Relaxed structures from a DFT study of interstitial Ta in BeO (P63mc)

They can include metastable forms and reference structures, such as a clean host or a free molecule. Learned potentials proposed many of the starting structures, and made any amorphous part.

A periodic cell (Be52O52Ta, charge +2, net moment 1 μB), relaxed in HSE06:
105
Lattice="6.7271 6.991 0 -2.6908 9.3213 0 4.0363 2.3303 8.741" pbc="T T T"
Be 3.97 8.427 0.028
Be 2.583 10.848 0.021
Be -0.037 4.604 1.254
O 4.034 3.864 1.643
O 5.385 6.194 1.639
O -1.326 8.495 1.631
O 1.355 8.511 1.649
O 6.743 8.488 1.629
O -0.006 10.853 1.633
O 2.689 10.856 1.648
O 4.026 13.198 1.627
O 1.305 3.885 1.673
O 0.015 6.126 1.674
O 2.714 6.192 1.657
O 4.04 8.519 1.661
O 5.404 10.857 1.812
Be 2.728 3.054 2.183
Be 4.064 5.412 2.183
Be 5.38 7.724 2.175
Be 0.01 7.775 2.187
Be 2.701 7.752 2.196
Be -1.318 10.042 2.178
Be 1.343 10.075 2.178
Be 3.996 10.057 2.22
Be 2.677 12.405 2.177
Be 4.039 14.757 2.175
Be 1.486 5.483 2.313
Be 6.725 9.895 2.325
Be 5.234 12.481 2.328
O 2.688 3.078 3.801
O 4.045 5.413 3.839
O 0.005 7.734 3.806
O 2.702 7.735 3.847
O 5.404 7.746 3.805
O 8.085 7.732 3.816
O 1.346 10.083 3.808
O 4.036 10.075 3.837
O 2.705 12.401 3.809
O 4.052 14.73 3.808
O 1.377 5.422 3.889
O 6.743 10.048 3.878
O 5.374 12.422 3.882
Be 4.045 3.829 4.323
Be 5.416 6.197 4.321
Be 1.333 8.539 4.323
Be 4.068 8.528 4.333
Be 1.366 3.836 4.383
Be 2.73 6.202 4.393
Be 6.75 8.486 4.387
Be 0.003 10.846 4.355
Be 2.69 10.848 4.359
Be 5.378 10.845 4.392
Be 4.015 13.197 4.392
Be 6.725 13.202 4.383
Be 5.392 15.509 4.355
O 4.049 3.798 5.944
O 5.445 6.196 5.949
O 1.311 8.561 5.942
O 4.09 8.549 5.957
O 6.751 8.507 6.007
O 9.414 8.531 5.999
O 2.706 10.835 6.002
O 8.072 10.831 6.007
O 5.403 10.861 6.02
O 4.029 13.184 6.018
O 6.713 13.194 6.006
O 5.406 15.511 6
O 2.731 6.207 6.117
Be 4.204 5.304 6.386
Be 2.689 7.934 6.388
Be 2.695 3.076 6.529
Be 5.416 7.742 6.488
Be 8.091 7.739 6.541
Be 1.334 10.109 6.525
Be 4.066 10.098 6.531
Be 7.946 12.33 6.51
Be 2.708 12.368 6.534
Be 4.088 14.734 6.529
Be 6.738 14.749 6.532
Be 6.724 10.043 6.551
Be 5.362 12.409 6.555
O 4.387 5.183 7.995
O 2.672 8.148 7.996
O 5.407 7.726 8.142
O 6.82 5.413 8.192
O 8.089 7.745 8.198
O 6.706 10.009 8.204
O 4.088 10.111 8.192
O 9.415 10.119 8.193
O 7.787 12.236 8.192
O 2.73 12.337 8.187
O 5.338 12.407 8.2
O 6.776 14.732 8.195
O 8.037 17.145 8.185
Ta 2.769 6.227 8.313
Be 5.496 6.158 8.646
Be 4.084 8.598 8.643
Be 4.114 3.742 8.718
Be 6.743 8.494 8.719
Be 9.405 8.553 8.727
Be 2.715 10.833 8.717
Be 5.399 10.861 8.731
Be 4.033 13.168 8.721
Be 5.425 15.522 8.728
Be 8.023 15.642 8.715

A periodic cell (Be52O52Ta, charge -3), relaxed in r2SCAN with forces of up to 0.25 eV/Å left:
105
Lattice="6.7271 6.991 0 -2.6908 9.3213 0 4.0363 2.3303 8.741" pbc="T T T"
Be 0.037 5.769 0.044
Be 4.41 8.793 0.031
Be -0.108 10.908 0.003
Be 1.324 13.231 0.011
Be 0.235 4.108 1.395
Be 5.983 9.441 1.406
O 2.658 10.893 1.643
O 4.043 13.218 1.643
O 4.073 3.876 1.669
O 5.343 6.144 1.657
O 2.745 6.311 1.659
O -1.322 8.5 1.657
O 1.353 8.583 1.658
O 4.055 8.56 1.744
O -0.051 10.893 1.662
O 0.058 6.236 1.752
O 1.593 4.111 1.937
O 6.677 8.24 1.885
O 5.301 10.939 1.961
Be 2.697 3.114 2.215
Be 4.011 5.421 2.174
Be 0.019 7.787 2.165
Be 2.701 7.826 2.171
Be -1.355 10.057 2.217
Be 1.313 10.124 2.165
Be 2.709 12.436 2.17
Be 4.047 14.762 2.162
Be 1.474 5.594 2.316
Be 5.326 7.622 2.282
Be 3.971 10.131 2.263
Be 5.369 12.496 2.261
O 2.697 3.063 3.84
O 4.008 5.441 3.841
O -0.01 7.812 3.833
O 1.343 10.12 3.817
O 2.707 12.434 3.809
O 4.035 14.771 3.805
O 1.349 5.535 3.934
O 2.671 7.8 3.851
O 5.323 7.771 3.875
O 8.093 7.75 3.863
O 3.984 10.119 3.893
O 5.362 12.503 3.895
O 6.705 10.128 3.958
Be 4.016 3.835 4.298
Be 1.303 3.882 4.311
Be 5.401 6.244 4.321
Be 6.734 8.61 4.319
Be 2.677 6.269 4.417
Be 1.322 8.579 4.357
Be 4.018 8.58 4.386
Be -0.011 10.861 4.368
Be 2.674 10.891 4.401
Be 5.402 10.889 4.375
Be 4.016 13.232 4.393
Be 6.703 13.266 4.393
Be 5.373 15.554 4.38
O 4 3.795 5.863
O 5.451 6.291 5.878
O 9.399 8.51 5.98
O 1.302 8.584 5.971
O 4.051 8.601 5.992
O 6.763 8.581 5.976
O 2.663 10.886 6.029
O 5.359 10.932 6.035
O 8.07 10.898 5.97
O 3.979 13.239 6.03
O 6.664 13.271 5.996
O 5.364 15.543 6.019
O 2.691 6.262 6.058
Be 4.119 5.393 6.245
Be 2.638 3.083 6.469
Be 5.421 7.843 6.479
Be 8.051 7.782 6.549
Be 2.699 7.901 6.535
Be 7.976 12.404 6.525
Be 1.32 10.121 6.569
Be 4.042 10.137 6.62
Be 6.729 10.137 6.574
Be 2.644 12.438 6.579
Be 5.335 12.461 6.578
Be 4.012 14.787 6.575
Be 6.708 14.791 6.563
O 4.535 5.141 7.645
O 5.554 7.876 8.059
O 2.585 8.162 8.059
O 9.373 9.943 8.054
O 7.682 12.388 8.053
O 6.775 5.476 8.226
O 8.075 7.761 8.203
O 6.69 10.114 8.18
O 4.055 10.192 8.199
O 2.653 12.367 8.226
O 5.255 12.493 8.214
O 6.703 14.803 8.21
O 8.016 17.153 8.21
Be 5.277 6.298 8.42
Be 3.91 3.94 8.452
Ta 2.928 6.102 8.524
Be 9.384 8.54 8.716
Be 6.765 8.64 8.696
Be 2.718 10.853 8.732
Be 5.384 10.883 8.697
Be 6.593 13.227 8.714
Be 8.027 15.636 8.721

A periodic cell (Be52O52Ta, charge +2, net moment 1 μB), relaxed in DD-RSH-CAM with forces of up to 0.18 eV/Å left:
105
Lattice="6.7271 6.991 0 -2.6908 9.3213 0 4.0363 2.3303 8.741" pbc="T T T"
O 4.057 8.169 1.437
O 2.352 11.123 1.447
O 1.388 3.905 1.648
O 3.993 3.977 1.639
O 2.64 6.2 1.637
O 5.413 6.161 1.634
O 0.024 6.3 1.646
O -1.36 8.569 1.641
O 1.322 8.587 1.584
O 6.673 8.576 1.639
O -0.093 10.905 1.637
O 5.669 11.065 1.633
O 4.037 13.185 1.641
Ta 3.966 10.084 1.761
Be 2.65 7.709 2.074
Be 1.229 10.161 2.076
Be 2.689 3.148 2.172
Be 1.333 5.452 2.176
Be 4.009 5.479 2.169
Be 5.426 7.66 2.159
Be -0.015 7.815 2.156
Be -1.39 10.117 2.167
Be 6.834 10.133 2.209
Be 5.452 12.542 2.206
Be 2.608 12.568 2.159
Be 4.046 14.752 2.168
Be 2.734 9.379 3.443
O 2.693 3.129 3.833
O 1.337 5.473 3.842
O 4.013 5.489 3.832
O -0.024 7.792 3.834
O 5.393 7.773 3.819
O 8.074 7.791 3.819
O 1.394 10.097 3.84
O 6.731 10.121 3.845
O 2.676 12.487 3.817
O 5.378 12.457 3.843
O 4.029 14.778 3.818
O 2.679 7.862 3.852
O 4.006 10.114 4.003
Be 1.347 3.915 4.375
Be 4.013 3.939 4.365
Be 2.675 6.204 4.389
Be 5.384 6.214 4.368
Be 6.744 8.562 4.363
Be -0.045 10.922 4.373
Be 5.415 10.923 4.402
Be 6.715 13.224 4.378
Be 4.037 13.256 4.366
Be 5.348 15.563 4.36
Be 1.206 8.504 4.476
Be 4.185 8.491 4.513
Be 2.687 11.082 4.513
O 4.033 3.92 5.996
O 2.671 6.241 6.029
O 5.372 6.239 6.007
O 1.331 8.574 6.032
O 6.717 8.558 5.996
O 9.41 8.562 5.989
O 5.375 10.904 6.014
O 8.065 10.905 6.026
O 4.016 13.24 6
O 6.719 13.234 6.03
O 5.364 15.566 5.996
O 4.046 8.549 6.062
O 2.669 10.933 6.063
Be 2.706 3.124 6.509
Be 4.04 5.46 6.537
Be 8.059 7.792 6.537
Be 6.704 10.104 6.516
Be 5.345 12.455 6.517
Be 8.055 12.45 6.535
Be 4.026 14.79 6.54
Be 6.694 14.806 6.537
Be 2.682 7.791 6.565
Be 5.396 7.77 6.581
Be 1.323 10.135 6.571
Be 4.032 10.132 6.567
Be 2.677 12.489 6.58
O 6.68 10.088 8.138
O 9.449 10.082 8.127
O 5.319 12.452 8.139
O 6.703 14.843 8.143
O 4.05 5.456 8.179
O 6.724 5.465 8.189
O 2.691 7.808 8.187
O 5.368 7.776 8.208
O 8.057 7.806 8.184
O 4.017 10.127 8.188
O 2.667 12.461 8.205
O 8.069 17.101 8.196
O 8.036 12.439 8.299
Be 8.074 10.711 8.571
Be 6.557 13.337 8.582
Be 4.021 3.903 8.716
Be 5.398 6.232 8.737
Be 6.7 8.543 8.714
Be 9.424 8.536 8.716
Be 4.042 8.593 8.733
Be 2.673 10.902 8.729
Be 5.35 10.899 8.67
Be 3.986 13.241 8.716
Be 9.55 13.305 8.689
Be 5.352 15.596 8.72
Be 8.067 15.562 8.721

A periodic cell (Be52O52Ta, charge +4, net moment 1 μB), relaxed in r2SCAN with forces of up to 0.33 eV/Å left:
105
Lattice="6.7271 6.991 0 -2.6908 9.3213 0 4.0363 2.3303 8.741" pbc="T T T"
O 5.337 5.896 1.534
O 6.994 8.74 1.538
O 3.99 3.848 1.63
O 1.374 3.961 1.631
O -0.023 6.227 1.632
O 2.701 6.26 1.632
O -1.421 8.57 1.621
O 1.258 8.56 1.634
O 3.768 8.702 1.604
O 5.383 10.843 1.633
O 0.051 10.887 1.618
O 2.659 10.916 1.636
O 4.048 13.131 1.618
Ta 5.417 7.76 1.738
Be -1.18 10.113 2.082
Be 4.084 14.589 2.083
Be 2.675 3.105 2.162
Be 3.896 5.314 2.184
Be 1.333 5.486 2.164
Be -0.023 7.754 2.162
Be 2.529 7.781 2.199
Be 1.356 10.111 2.17
Be 3.969 10.239 2.204
Be 6.789 10.282 2.187
Be 2.651 12.428 2.164
Be 5.39 12.413 2.164
Be 6.734 6.986 3.526
O 2.66 3.092 3.833
O 3.981 5.412 3.816
O 1.335 5.454 3.815
O 8.015 7.749 3.817
O 0.011 7.754 3.814
O 2.688 7.783 3.817
O 5.411 7.758 3.836
O 1.321 10.101 3.828
O 4.026 10.113 3.821
O 6.721 10.161 3.817
O 2.67 12.447 3.823
O 5.36 12.449 3.812
O 4.011 14.815 3.81
Be 1.352 3.936 4.364
Be 4.005 3.85 4.361
Be 2.64 6.234 4.366
Be 1.349 8.55 4.368
Be 3.946 8.607 4.404
Be 0.038 10.897 4.376
Be 2.668 10.886 4.36
Be 5.348 10.921 4.373
Be 4.02 13.138 4.379
Be 6.724 13.185 4.361
Be 5.201 6.062 4.499
Be 6.755 8.778 4.497
Be 5.546 15.412 4.503
O 4.005 3.882 6.032
O 2.673 6.228 5.99
O 5.351 6.213 6.024
O 1.332 8.544 5.997
O 4.022 8.554 5.999
O 6.708 8.578 6.023
O 9.393 8.55 6.021
O 2.676 10.879 5.99
O 5.362 10.892 5.998
O 8.063 10.889 6.028
O 4.02 13.22 5.986
O 6.71 13.215 5.996
O 5.376 15.528 6.029
Be 2.663 3.114 6.414
Be 3.986 5.465 6.541
Be 2.676 7.773 6.54
Be 8.034 7.76 6.535
Be 1.359 10.079 6.505
Be 4.023 10.111 6.536
Be 2.699 12.418 6.503
Be 5.376 12.441 6.537
Be 8.053 12.471 6.522
Be 5.347 7.788 6.557
Be 6.686 10.14 6.554
Be 4.017 14.747 6.563
Be 6.739 14.746 6.57
O 6.698 5.435 8.183
O 4.028 5.486 8.158
O 8.016 7.749 8.153
O 2.687 7.768 8.18
O 5.364 7.792 8.182
O 4.01 10.104 8.18
O 6.677 10.111 8.175
O 2.712 12.423 8.152
O 5.381 12.437 8.181
O 8.052 12.469 8.168
O 6.706 14.773 8.194
O 8.077 17.063 8.153
O 9.407 10.099 8.409
Be 4.181 3.99 8.523
Be 9.391 8.36 8.529
Be 7.886 10.989 8.613
Be 5.388 6.263 8.714
Be 4.017 8.555 8.715
Be 6.688 8.559 8.706
Be 2.684 10.866 8.655
Be 5.322 10.893 8.716
Be 4.069 13.216 8.693
Be 6.697 13.239 8.721
Be 9.403 13.231 8.704
Be 5.343 15.508 8.715
Be 8.074 15.488 8.693

A periodic cell (Be52O52Ta, charge -4, net moment 1 μB), relaxed in r2SCAN with forces of up to 0.39 eV/Å left:
105
Lattice="6.7271 6.991 0 -2.6908 9.3213 0 4.0363 2.3303 8.741" pbc="T T T"
Be 4.458 8.934 0.013
Be -0.214 1.78 0.068
Be 0.947 4.024 0.171
Be 5.56 10.747 0.923
O 2.716 6.2 1.642
O -1.329 8.504 1.619
O 1.36 8.536 1.604
O 0.004 10.854 1.609
O 2.699 10.861 1.611
O 1.395 13.193 1.634
O 4.072 13.193 1.616
O 1.403 3.858 1.736
O 0.009 6.208 1.658
O 5.386 6.193 1.657
O 6.774 8.506 1.716
O 4.061 8.572 1.664
Be 2.743 3.075 2.135
Be 0.024 7.757 2.117
Be 2.715 7.771 2.09
Be -1.315 10.054 2.138
Be 1.341 10.093 2.116
Be 2.731 12.406 2.137
Be 4.051 14.745 2.138
Be 1.36 5.428 2.173
Be 4.045 5.422 2.167
Be 5.397 7.754 2.163
Be 6.85 10.011 2.341
Be 3.964 10.061 2.287
O 5.38 10.862 2.304
Be 5.399 12.493 2.268
O 2.69 7.79 3.726
O 2.724 3.078 3.786
O 1.315 5.405 3.784
O 4.024 5.419 3.827
O 5.39 7.74 3.801
O 8.083 7.726 3.794
O 0.009 7.77 3.759
O 1.339 10.11 3.756
O 2.735 12.396 3.77
O 4.053 14.734 3.772
O 6.803 10.008 3.93
O 3.958 10.05 3.9
O 5.378 12.504 3.889
Be 4.062 3.817 4.321
Be 2.631 6.247 4.306
Be 5.407 6.187 4.32
Be 4.045 8.511 4.325
Be 1.323 8.573 4.276
Be 5.387 10.857 4.321
Be 6.717 13.233 4.349
Be 5.395 15.522 4.339
Be 1.392 3.832 4.37
Be 6.747 8.476 4.418
Be 2.664 10.847 4.38
Be -0.007 10.861 4.388
Be 4.034 13.202 4.383
O 2.298 6.508 5.777
O 4.179 3.68 5.88
O 5.535 6.142 5.891
O 4.078 8.541 5.908
O 1.243 8.668 5.87
O 8.044 10.841 5.933
O 6.594 13.24 5.932
O 6.69 17.793 5.945
O 6.711 8.474 6.015
O 2.705 10.788 5.995
O 5.385 10.851 5.979
O 4.031 13.15 5.988
O 5.404 15.523 5.953
Be 2.606 8.006 6.319
Be 7.896 12.368 6.396
Be 4.485 5.092 6.514
Be 8.094 7.776 6.521
Be 4.072 10.044 6.548
Be 1.263 10.159 6.527
Be 5.355 12.394 6.548
Be 6.73 14.775 6.489
Be 5.292 7.609 6.599
Be 6.751 10.036 6.569
Be 2.742 12.291 6.581
Be 4.143 14.715 6.577
Be 2.764 3.778 6.774
Ta 2.988 6.083 7.738
O 2.598 8.184 7.874
O 7.65 12.337 7.929
O 4.799 5.088 8.023
O 4.357 14.641 8.122
O 6.797 14.772 8.147
O 5.492 7.749 8.227
O 8.106 7.734 8.184
O 4.09 10.029 8.184
O 6.677 10.003 8.151
O 9.429 9.995 8.243
O 2.819 12.228 8.15
O 5.329 12.364 8.185
O 8.025 17.124 8.192
Be 4.01 13.177 8.645
Be 3.997 8.369 8.671
Be 6.775 8.544 8.687
Be 9.409 8.538 8.699
Be 2.727 10.8 8.676
Be 5.42 10.812 8.657
Be 6.654 13.203 8.657
Be 5.446 15.517 8.686
Be 8.08 15.563 8.66
